Task: estimate the LDA result for BeGeN2 [I-42d] (-0.8% biaxial strain in the (100) plane).
Answer: computed smallest direct gap 3.050 eV
Experimentally, unstrained BeGeN2 (Pmc21) has a band gap of 4.9 eV (powder, diffuse reflectance).

Task: estimate the r2SCAN result for BaAl2SiSn [P3m1].
Answer: resistivity times mean free path, ρλ (along c) 135.0 10⁻¹⁶ Ω m²

Q: What does r2SCAN give for monoclinic Y3In3Bi2O14 [C2]?
A: The mean distance from Y to its 7 nearest neighbours is 2.365 Å and the mean distance from In to its 7 nearest neighbours is 2.320 Å.

Q: What does r2SCAN give for tetragonal RuAgZn2 [P4/mmm]?
A: The lowest optical phonon at the zone centre (negative if imaginary) is 105.2 cm⁻¹, the resistivity from phonons at 300 K (in the basal plane) is 5.320 μΩ cm, the resistivity from phonons at 300 K (along c) is 11.03 μΩ cm, the electron-phonon coupling constant λ is 0.120 and the electrons' mean free path at 300 K is 22.55 nm.

Task: estimate the PBEsol result for tetragonal Cs2SnCl2I2 [I4/mmm] (remark: doubtful: two programs disagree under PBEsol).
Answer: static dielectric constant 24

Q: What does PET-MAD-S 1.6 (machine-learned potential) give for LaPd [Cmcm]?
A: The formation energy is -0.9 eV/atom.
Experiment gives it a formation enthalpy of -150 kJ/mol (298 K, high temperature calorimetry).

Task: estimate the N12-SX result for GaAs.
Answer: computed band gap 1.4 eV
Experimentally, it has a band gap of 1.42 eV (zincblende, 298 K).

Q: What does DD-r2SCANH give for tetragonal AlBN2 [P-4m2]?
A: The computed smallest direct gap is 5.251 eV.

Q: What does rVV10 give for In3AlS6 [Cm] (remark: without LO-TO splitting)?
A: The highest zone-center phonon frequency is 509 cm-1.

Q: What does MS-PBEl give for hexagonal Sc4SbGaN2 [P-6m2]?
A: The volume is 17 Å³/atom.

Q: What does r2SCAN give for tetragonal Nb3Ru2Cu [P4/mmm]?
A: The density of states within about 0.2 eV of the Fermi level is 0.914 states/eV per atom, the Drude plasma energy (mean over directions) is 4.778 eV, the Drude plasma energy (in the basal plane) is 5.007 eV, the Drude plasma energy (along c) is 4.286 eV, the resistivity times mean free path, ρλ (mean over directions) is 8.822 10⁻¹⁶ Ω m² and the resistivity times mean free path, ρλ (in the basal plane) is 7.996 10⁻¹⁶ Ω m².

Task: estimate the PBEsol result for chalcopyrite ZnSiP2 [I-42d] (-1% uniaxial strain along [110]) (remark: doubtful).
Answer: static dielectric constant 12
Measurements on unstrained ZnSiP2 (I-42d) find a static permittivity of 11.52 (average over crystal directions).

Task: estimate the PBEsol result for orthorhombic Zn2HfO4 [Cmmm].
Answer: static dielectric constant 25

Task: estimate the r2SCAN result for Ti3Au [P4/mmm].
Answer: volume 17 Å³/atom
When Ti3Au (Pm-3m) is measured, the volume is 17.83 Å³/atom (diffraction).

Task: estimate the HSEsol result for cubic Ba2FeInO6 [Fm-3m] (remark: not the ground state).
Answer: shear modulus (Hill average) 94.29 GPa, Young's modulus (Hill average) 236.9 GPa, elastic constant C11 280.4 GPa, elastic constant C12 103.0 GPa, elastic constant C44 98.20 GPa and largest spin moment on one atom 2.743 μB

Task: estimate the PBEsol+DMFT result for VSe [P63/mmc] (remark: not the ground state).
Answer: largest lasting moment of a d shell in the paramagnet 2.948 μB and largest instantaneous moment of a d shell 3.098 μB

Q: What does HISS+SOC give for cubic ZrO?
A: The computed band gap is 0.0 eV.

Q: What does PET-OMat-S+D3(BJ) (machine-learned potential) give for rhombohedral LiCuHfBr6 [R3] (+2.25% [1-100]/[0001] shear strain)?
A: The energy relative to the unstrained cell is 0.254 meV/atom and the shear stress is 0.138 GPa.

Q: What does HSE06 give for tetragonal Ba2SeTe [P4/mmm]?
A: The computed band gap is 2.5 eV.

Task: estimate the PBEsol result for NaLiSn2F6 [R3].
Answer: computed smallest direct gap 3.768 eV

Q: What does mBEEF give for Hf2GaSb3 [P-4m2]?
A: The density of states within about 0.2 eV of the Fermi level is 0.356 states/eV per atom.

Q: What does r2SCAN give for tetragonal YScGe [P4/nmm]?
A: The phonon-limited resistivity at 300 K is 74 μΩ cm.

Task: estimate the r2SCAN result for tetragonal Sr4Sb2O [I4mm] (uniaxial strain ε = -1% along [001]) (remark: without LO-TO splitting).
Answer: highest zone-center phonon frequency 297 cm-1

Task: estimate the B3LYP result for trigonal GaAl2AsBi2 [P3m1] (remark: doubtful: the k-mesh, or the interpolation on it, may be too coarse).
Answer: computed band gap 0.4 eV